DFT results

Crystal	Space group	lab value	Theory	Result
LaZn2In	Pmma	-	r²SCAN	lattice constant a 5.372 Å; lattice constant b 4.276 Å; lattice constant c 7.764 Å; density 7.160 g/cm³; mean distance to the nearest neighbour 2.804 Å; mean distance from In to its 4 nearest neighbours 2.902 Å
cubic antiperovskite Ba3SnO	-	a = 5.448 Å (diffraction)	GGA-PBEsol	lattice constant a 5.417 Å; density 5.711 g/cm³; mean distance to the nearest neighbour 2.933 Å; mean distance from Sn to its 12 nearest neighbours 3.830 Å